DFT results

Within r2SCAN+D3(BJ), rhombohedral YInSe3 in R3m is found to have a volume of 28.6 Å³ per atom.
Within r2SCAN+D3(BJ)-ATM, monoclinic C6H4S4 in P21/c (at 4.5 GPa) is found to have a volume of 11.3 Å³ per atom. Experiment gives C6H4S4 (P21/c) at ambient pressure a volume of 13.96 Å³/atom (150 K, diffraction).
ε1-Cu3Ge (+1.6% [010] uniaxial strain) was studied in MACE-MPA-0 (machine-learned potential), where its volume equals 12.9 Å³ per atom.
Within PET-OMat-S (machine-learned potential), tetragonal Li2CdSiTe4 in I-42m (-1.5% [001] uniaxial strain) is found to have a volume of 31.0 Å³ per atom.